Calculated properties

orthorhombic CrLa₂O₇Ti [#36] / PBE+U / average volume per atom: 12.6 Å³ per atom
rhombohedral AgCo [#166] / EAM (force field) / average volume per atom: 14.3 Å³ per atom
hexagonal C₂WZr [#187] / PBE / average volume per atom: 11.5 Å³ per atom
rocksalt yttrium monosulfide [#225] / PBEsol / average volume per atom: 20.3 Å³ per atom; vs observed: volume 20.65 Å³/atom (diffraction)
monoclinic Mo₄S₅Se₃ [#8] / PET-OMat-S+D3(BJ) (machine-learned potential) / average volume per atom: 18.3 Å³ per atom
orthorhombic BCoNi [#69], -2.4% biaxial strain in the (100) plane / PBEsol / average volume per atom: 8.2 Å³ per atom
PbCoSO [Cmcm] / MACE-MPA-0 (machine-learned potential) / average volume per atom: 18.0 Å³ per atom
orthorhombic Cu₃NbS₂Se₂ [#35] / PET-MAD-S 1.6 (machine-learned potential) / average volume per atom: 21.7 Å³ per atom
tetragonal O₈Si₃Zr [#115], +1.5% biaxial strain in the (001) plane / PET-OMAD-S+D3(BJ) (machine-learned potential) / average volume per atom: 20.0 Å³ per atom
orthorhombic Hf₃NbO₈ [#25], -2.25% uniaxial strain along [001] / PBE / average volume per atom: 10.9 Å³ per atom
tetragonal magnesium dichloride (MgCl₂) [#136] / PET-MAD-S 1.6 (machine-learned potential) / average volume per atom: 21.8 Å³ per atom; vs observed: MgCl2 (P-3m1): volume 22.68 Å³/atom (diffraction)
trigonal Hf₂Mo₃N₆W [#156], at 1.5 GPa / MACE-MPA-0 (machine-learned potential) / average volume per atom: 10.7 Å³ per atom
hexagonal CoGeW [#189], no spin / PBE / average volume per atom: 13.6 Å³ per atom
hexagonal MoSe₈W₃ [#187], +0.5% biaxial strain in the (0001) plane / GFN1-xTB (tight binding) / average volume per atom: 19.2 Å³ per atom
SiO2 [P6422], +1.2% uniaxial strain along [1-100] / PBE / average volume per atom: 14.1 Å³ per atom; vs observed: unstrained SiO2 (P6222): volume 13.23 Å³/atom (diffraction)
ZrCo6Ge3Si3 [P-6m2], at 6 GPa / PBEsol / average volume per atom: 11.9 Å³ per atom
trigonal AuInNi [#156] / SevenNet-0 (machine-learned potential) / average volume per atom: 16.7 Å³ per atom
orthorhombic TiW [#65], +3.6% uniaxial strain along [001] / EAM (force field) / average volume per atom: 17.1 Å³ per atom
orthorhombic O₈SiSn₃ [#71], +1.5% biaxial strain in the (001) plane / PBEsol / average volume per atom: 11.3 Å³ per atom
sillimanite (Al₂O₅Si), +1.6% biaxial strain in the (100) plane / PBEsol / average volume per atom: 10.6 Å³ per atom; vs observed: unstrained Al2O5Si (Pnma): volume 10.37 Å³/atom (diffraction)
CdZnSSe [R3m] / Stillinger-Weber (force field) / average volume per atom: 23.8 Å³ per atom
trigonal CdSe₄Y₂ [#156] / SevenNet-0 (machine-learned potential) / average volume per atom: 34.6 Å³ per atom
trigonal AlAsIn₂Sb₂ [#156], +3% biaxial strain in the (0001) plane / LDA / average volume per atom: 31.1 Å³ per atom
Sc3BSn [Pm-3m], +2% uniaxial strain along [111] / PBE / average volume per atom: 20.4 Å³ per atom; vs observed: unstrained Sc3BSn (Pm-3m): volume 19.10 Å³/atom (diffraction)